How well do first-principles methods describe Th7Co3 (P63mc)?

Volume: expt.: 25.82 Å³/atom (diffraction) | calculated: DFT-LDA 23.55 Å³/atom; r2SCAN+rVV10 24.81 Å³/atom; GGA-PBE 25.47 Å³/atom; r²SCAN 25.26 Å³/atom
Band gap: expt.: 0 eV (D10_2, a metal, no gap) | calculated: r²SCAN 0.00 eV; r2SCAN+rVV10 0.00 eV; DFT-LDA 0.00 eV; GGA-PBE 0.00 eV